crystal, space group, system, method, remark, result, experiment
V2GaC, R3m, -, PET-OMat-S (machine-learned potential), -, shear modulus (Hill average) 117.7 GPa; Young's modulus (Hill average) 284.3 GPa; elastic constant C11 311.9 GPa; elastic constant C12 69.23 GPa; elastic constant C13 102.6 GPa; elastic constant C33 286.2 GPa, -
ScYN2, P4/nmm, -, PET-OMAD-S (machine-learned potential), -, shear modulus (Hill average) 136.4 GPa; Young's modulus (Hill average) 325.6 GPa; elastic constant C11 358.7 GPa; elastic constant C12 89.30 GPa; elastic constant C13 82.63 GPa; elastic constant C33 366.8 GPa, -
GaAsO3, R3m, -, TASK, -, theoretical band gap 4.32 eV, -
full-Heusler MnNi2Al, -, -, r²SCAN, -, net magnetic moment 1.19 μB/atom, -
LaBiO2Se, P21/m, +1.5% uniaxial strain along [001], r²SCAN, -, static dielectric constant 30.2, -
BaAgSn intermetallic, Imm2, -, PET-OMat-S (machine-learned potential), -, formation energy -0.53 eV/atom, -
MgScZr2, P4mm, -, MACE-MPA-0 (machine-learned potential), -, shear modulus (Hill average) 31.02 GPa; Young's modulus (Hill average) 79.20 GPa; elastic constant C11 120.8 GPa; elastic constant C12 14.92 GPa; elastic constant C13 49.13 GPa; elastic constant C33 68.12 GPa, -
ScRhNiIn intermetallic, Imm2, -, PBEsol, -, volume 15.6 Å³/atom, -
beta-NbNO, -, -, B1WC, -, theoretical band gap 2.78 eV, NbNO (P21/c): band gap = 2.1 eV (film)
NbO, Pm-3m, +0.5% uniaxial strain along [111], PBEsol, -, phonon-limited resistivity at 300 K 14.8 μΩ cm, "unstrained NbO (NaCl type, Pm-3m): resistivity = 13 μΩ cm (300 K)"
YTa2Ge2 (yttrium tantalum germanide), I4/mmm, -, PBEsol, -, volume 19.0 Å³/atom, -
Mo3SnS7Se, P3m1, -, LDA, -, volume 18.2 Å³/atom, -
ordered In0.2Al0.8As0.8Sb0.2, I-4m2, -, r²SCAN, -, formation energy -0.49 eV/atom, -
Au2NiGa intermetallic, P4/mmm, on the lattice of Ir2NiGa, WC, -, density of states within about 0.2 eV of the Fermi level 0.358 states/eV per atom; mean Fermi velocity 5.889 10⁵ m/s; largest spin moment on one atom 0.000 μB, -
ordered Al1.5Ga0.5SiO5, Pnn2, -, PBEsol, -, formation energy -2.82 eV/atom, -
h-TiAl2, -, -3% biaxial strain in the (100) plane, PET-MAD-S 1.6 (machine-learned potential), without LO-TO splitting, highest zone-center phonon frequency 384 cm-1, -
Ti3TaAl4 intermetallic, C2/m, -, LDA, -, volume 15.4 Å³/atom, -
Zr4C3N, Pm-3m, -, HSE06, -, theoretical band gap 0.00 eV, -
ordered Mg0.5Zn0.5SiSb1.5P0.5, P1, -0.8% uniaxial strain along [001], PBEsol, without LO-TO splitting, highest zone-center phonon frequency 435 cm-1, -
Ba4H4IBr3, I4mm, -, PBEsol, -, lowest optical phonon at the zone centre (negative if imaginary) 57.72 cm⁻¹; mean electronic relative permittivity 4.327; long-wavelength refractive index (mean over directions) 2.080; birefringence (extraordinary less ordinary index) -0.007, -
BaCu2P4 (barium copper phosphide), Fddd, on the lattice of BaAu2P4, r²SCAN, -, theoretical band gap 0.35 eV, -
half-Heusler ZrPtPb, -, -, PBEsol, -, hole mass (harmonic mean over directions) 0.342 m_e; shear modulus (Hill average) 57.86 GPa; Young's modulus (Hill average) 152.0 GPa; elastic constant C11 203.6 GPa; elastic constant C12 101.8 GPa, -
TaNbMoNi intermetallic, F-43m, on the lattice of TaNbMoRh, PBEsol+SOC, -, net magnetic moment 0.00 μB/atom, -
4H(a)-tantalum diselenide, -, -3% biaxial strain in the (0001) plane, r2SCAN+D3(BJ), -, strain normal to the (0001) plane 0.882 %, -
CdSnZn2Te4 (cadmium tin zinc telluride), I-4, -0.75% uniaxial strain along [001], HSE06, -, volume 34.3 Å³/atom, -
LaCo2Ga2B, P4/mmm, +2.25% shear strain between [100] and [001], r²SCAN, -, density of states within about 0.2 eV of the Fermi level 0.406 states/eV per atom; spin polarisation near the Fermi level 41.32 %; largest spin moment on one atom 0.917 μB; energy relative to the unstrained cell 2.117 meV/atom; shear stress 1.992 GPa, -
Zr3In2Zn intermetallic, P4/mmm, -, HSE06, -, theoretical band gap 0.00 eV, -
Ge3S4Se2, P3m1, -, PBEsol+SOC, -, density of states within about 0.2 eV of the Fermi level 0.139 states/eV per atom, -
Na2BeGeSe4, I-4, -, r²SCAN, -, formation energy -0.89 eV/atom, -
bismuth niobate (BiNbO4), I41/a, -, PBEsol, -, mean electronic relative permittivity 6.468; long-wavelength refractive index (mean over directions) 2.543; birefringence (extraordinary less ordinary index) -0.142, -
H2AsPZrO6, P3, -, r²SCAN, -, hole mass (harmonic mean over directions) 4.692 m_e, -
V2GeSn, Pmm2, -, PBEsol, -, density of states within about 0.2 eV of the Fermi level 0.765 states/eV per atom, -